[DFT (r2SCAN)] V2Mo (Fmmm): volume = 14.0 Å³ per atom
[DFT (r2SCAN)] Na3Fe2Se4 (Pnma): volume = 23.5 Å³ per atom; vs measured: volume = 23.45 Å³/atom (diffraction)
[r2SCAN+rVV10] La2ZnInSe5 (Cmc21): volume = 25.1 Å³ per atom
[DFT (r2SCAN)] La(TeO3)Cl (Pnma): volume = 22.1 Å³ per atom
[DFT (r2SCAN)] Mg2InGa5 (Pbam): volume = 18.9 Å³ per atom
[r2SCAN+rVV10] EuTh4As5 (C2/m): volume = 27.1 Å³ per atom
[DFT (r2SCAN)] Zr2GaN (R3m): volume = 16.1 Å³ per atom
[DFT (r2SCAN)] LaFeGe (P4/nmm): volume = 21.5 Å³ per atom
[DFT (r2SCAN)] Rb2ScPu3O12 (C2): volume = 17.8 Å³ per atom
[DFT (r2SCAN)] NbVFe2 (P4/mmm): volume = 13.7 Å³ per atom
[r2SCAN+U] NaLi2CoF6 (P1): volume = 10.8 Å³ per atom
[r2SCAN+rVV10] C19H14FN3O3 (P-1): volume = 9.9 Å³ per atom
[DFT (r2SCAN)] LaZrSn (I4/mmm): volume = 29.4 Å³ per atom
[r2SCAN+U] quadruple perovskite CeCu3Mn4O12: volume = 9.8 Å³ per atom
[DFT (r2SCAN)] HfNiP (P-6m2): volume = 14.3 Å³ per atom
[DFT (r2SCAN)] Mg14MnAl (Amm2): volume = 21.5 Å³ per atom